BaVO2(PO4) (P21/c): calculated and measured properties

Volume. Calculations give 13.8 Å³/atom with r2SCAN. Measurements give 13.70 Å³/atom (diffraction).